Simulation summary

| Crystal | Symmetry | Case | Functional | Result | measured |
|---|---|---|---|---|---|
| Zr3Ga2 | P4/mbm, No. 127 | (1 0 0) facet, 10.9 Å thick film | r2SCAN meta-GGA | density of states within about 0.2 eV of the Fermi level 1.176 states/eV per atom | - |
| ordered CdSe0.75S0.25 | P-43m, No. 215 | - | r2SCAN meta-GGA | volume 28.1 Å³/atom | - |
| Zr | - | (10-11) thin film, ~10 Å thick, outermost Zr replaced by Hf | DFT (PBE) | work function 3.90 eV | - |
| LuAlO3 | R3c, No. 161 | - | r2SCAN meta-GGA | volume 10.0 Å³/atom | - |
| stishovite (SiO2) | P42/mnm | (100) surface, 10.6 Å film | HSE06@PBE | ionization energy 9.98 eV | SiO2 (amorphous): ionisation energy = 9.4 eV |
| CuAu3 | Pm-3m, No. 221 | - | DFT (PBEsol) | formation energy -0.03 eV/atom | CuAu3 (phase not stated): formation enthalpy = -16.1 kJ/mol (298 K) |
| alpha-GeSe | - | two-dimensional structure, N = 4 layers | PW91 | electron affinity 3.67 eV | GeSe (Pnma): electron affinity = 4.27 eV (ionisation energy less the band gap) |
| TiSiC2 | P3m1, No. 156 | (11-20) facet, 4.9 Å thick film | DFT (PBE) | electron affinity 3.81 eV | - |